{"compound": "Ca2AgAuAs2", "space_group": "P-6m2, #187", "method": "DFT-LDA", "DOS near E_F (about ±0.2 eV) [states/eV per atom]": 0.034}
{"compound": "Hf2TaW6", "space_group": "C2/m, #12", "method": "r2SCAN-L", "DOS near E_F (about ±0.2 eV) [states/eV per atom]": 0.765}
{"compound": "Li2Ta2SeTe3", "space_group": "P3m1", "method": "DFT-LDA", "formation energy from the elements [eV atom⁻¹]": -0.68}
{"compound": "Ca2MgRu2", "space_group": "Immm", "method": "hybrid DFT (HSE06)", "θ_D from the mean sound velocity [K]": 319.1}
{"compound": "TaIr5", "space_group": "C2/m", "method": "DFT (r2SCAN)", "formation energy from the elements [eV atom⁻¹]": -0.39}
{"compound": "Mn2Pt10AsP", "space_group": "I4/mmm, #139", "system": "FM spin arrangement", "method": "HISS", "calculated band gap [eV]": 0.00}
{"compound": "Ru2Ir9Co", "space_group": "P4/mmm, #123", "system": "P = 4.5 GPa", "method": "DFT (r2SCAN)", "calculated band gap [eV]": 0.00}
{"compound": "TaIrAgAl", "space_group": "F-43m, #216", "method": "DFT (PBEsol)", "cell volume per atom [Å³ per atom]": 15.6}
{"compound": "PuRu2Si2", "space_group": "Fmmm, #69", "method": "DFT (r2SCAN)", "remark": "not the ground state", "DOS near E_F (about ±0.4 eV) [states/eV per atom]": 0.699, "maximum local spin moment [μ_B]": 4.938}
{"compound": "Ni5Ge", "space_group": "C2/m, #12", "method": "DFT (r2SCAN)", "magnetization M [μ_B/atom]": 0.28}
{"compound": "W2TiS2Se4", "space_group": "P3m1", "method": "DFT (PBEsol)", "remark": "doubtful: it includes the strain energy of another functional's geometry", "formation energy from the elements [eV atom⁻¹]": -0.80}
{"compound": "W4Fe5Ge", "space_group": "P4/mmm", "method": "DFT (PBEsol)", "formation energy from the elements [eV atom⁻¹]": 0.08}
{"compound": "Y3CoZn2", "space_group": "P4/mmm, #123", "system": "P = 2 GPa", "method": "DFT (PBEsol)", "spin polarization near the Fermi level [%]": -11.61, "maximum local spin moment [μ_B]": 0.675, "magnetocrystalline anisotropy energy E_MCA (positive favors an easy axis) [meV per atom]": 0.006, "E_MCA/V (easy axis positive) [MJ/m³]": 0.050, "orbital magnetic moment of the most magnetic element [μ_B]": 0.050}
{"compound": "C10H12N2", "space_group": "P21/c", "system": "at 1.5 GPa", "method": "r2SCAN+D3(BJ)", "reciprocal of the direction-averaged inverse hole effective mass [m₀]": 1.579}
{"compound": "Ni2Au2In3Sn", "space_group": "Pmm2, #25", "method": "DFT (PBEsol)", "DOS near E_F (about ±0.2 eV) [states/eV per atom]": 0.422}
{"compound": "Nb5B6", "space_group": "Cmmm, #65", "method": "DFT (PBEsol)", "DOS near E_F (about ±0.4 eV) [states/eV per atom]": 0.282}
{"compound": "SrPbZn2O2S2", "space_group": "P3m1, #156", "system": "under uniaxial strain of -2.4% in the [11-20] direction", "method": "hybrid DFT (HSE06)", "onset energy of strong light absorption (abs. coeff. 10/μm) [eV]": 4.003, "power reflection coefficient at 589 nm [%]": 17.12, "real refractive index (589 nm)": 2.412, "Im(ñ) at 589 nm": 0.000, "real refractive index (193 nm)": 2.385, "Im(ñ) at 193 nm": 1.499}
{"compound": "YTaN2O", "space_group": "P2_1/c, #14", "method": "DFT (PBEsol)", "cell volume per atom [Å³ per atom]": 12.3}
{"compound": "caesium nickel fluoride", "space_group": "Pm-3m, #221", "method": "DFT (r2SCAN)", "reciprocal of the direction-averaged inverse hole effective mass [m₀]": 4.874, "maximum local spin moment [μ_B]": 1.732, "measured": "CsNiF3 (P63/mmc): ordered moment = 2.26 μB (for Ni, neutron diffraction)"}
{"compound": "A15 niobium-three-tin", "space_group": "Pm-3n, #223", "system": "+3% biaxial strain parallel to (001), zero out-of-plane strain", "method": "WC", "DOS near E_F (about ±0.2 eV) [states/eV per atom]": 1.387}
{"compound": "Sr2MgNbO6", "space_group": "C2/m, #12", "method": "DFT (r2SCAN)", "minimum distance from Nb to its nearest neighbors [Å]": 1.975, "maximum distance from Nb to its first-shell neighbors [Å]": 1.975}
{"compound": "Ta2Fe3Co", "space_group": "P63/mmc", "method": "DFT (PBEsol)", "magnetization M [μ_B/atom]": 0.40}
{"compound": "BaSrCa4P2Bi2", "space_group": "P4mm, #99", "system": "ordered P4mm structure with 100% unlike-atom pairs", "method": "DFT (PBEsol)", "cell volume per atom [Å³ per atom]": 35.7}
{"compound": "ZrVO4", "space_group": "P2/c, #13", "system": "ferromagnetic (001) sheets with alternating magnetization", "method": "hybrid DFT (HSE06)", "calculated band gap [eV]": 2.70}
{"compound": "SrMnSO6", "space_group": "P312, #149", "method": "TM", "maximum local spin moment [μ_B]": 2.673}
{"compound": "dicalcium stannate", "space_group": "I4/mmm, #139", "method": "DFT (PBEsol)", "cell volume per atom [Å³ per atom]": 13.7, "measured": "Ca2SnO4 (Pbam): volume = 13.02 Å³/atom (diffraction)"}
{"compound": "C3H6Cl6Si3", "space_group": "P-1", "system": "at 1 GPa", "method": "r2SCAN+D3(BJ)-ATM", "reciprocal of the direction-averaged inverse hole effective mass [m₀]": 2.676}
{"compound": "Sc3Ir2Hg3", "space_group": "P-62m, #189", "method": "hybrid DFT (HSE06)", "incompressibility [GPa]": 112}
{"compound": "PbCdSn2S4", "space_group": "I4/mmm, #139", "method": "SCAN+rVV10", "remark": "doubtful: it includes the strain energy of another functional's geometry", "formation energy from the elements [eV atom⁻¹]": -0.53}
{"compound": "Ba2IrNiZn6", "space_group": "R-3m, #166", "system": "under uniaxial strain of -2% in the [1-100] direction", "method": "PBEsol+DMFT", "highest long-lived on-site d-electron moment in the paramagnetic (PM) phase [μ_B]": 0.000, "max. instantaneous d moment [μ_B]": 0.865, "QP mass enhancement": 1.026}
{"compound": "WMo3S2Te6", "space_group": "Imm2, #44", "system": "+1.5% biaxial strain parallel to (010), zero out-of-plane strain", "method": "r2SCAN+rVV10", "mean nearest-neighbor separation [Å]": 2.629, "minimum distance from Mo to its nearest neighbors [Å]": 2.443, "maximum distance from Mo to its first-shell neighbors [Å]": 2.751}
{"compound": "LaPtInO6", "space_group": "P312", "method": "DFT (r2SCAN)", "remark": "doubtful", "mean nearest-neighbor separation [Å]": 2.031}